1. B1 barium monoselenide, -1% strain applied along the [111] axis: GGA-PBEsol calculated smallest direct gap 1.975 eV [measured: unstrained BaSe (NaCl structure, Fm-3m): smallest direct gap = 3.66 eV (2 K, at X)]
2. zinc-blende Si0.5Ge0.5: B3LYP calculated smallest direct gap 3.012 eV
3. rock-salt sodium fluoride [#225]: HSE06@PBE calculated smallest direct gap 8.511 eV [measured: band gap = 11.5 eV]
4. zinc-blende gallium monophosphide [#216], -3% isotropic strain within the (111) plane: GW (G0W0 from PBEsol) calculated smallest direct gap 2.813 eV [measured: unstrained GaP (F-43m): smallest direct gap = 2.9 eV]